When BaCu2Se2 in Pnma is calculated with HSE06, the volume is 22.0 Å³/atom. Experiment gives it a volume of 21.75 Å³/atom (diffraction).
We ran optB88-vdW on ordered Hf0.25Ti0.75Si in #26 (remark: doubtful: it includes the strain energy of another functional's geometry) and found that its ΔHf is -0.69 eV/atom.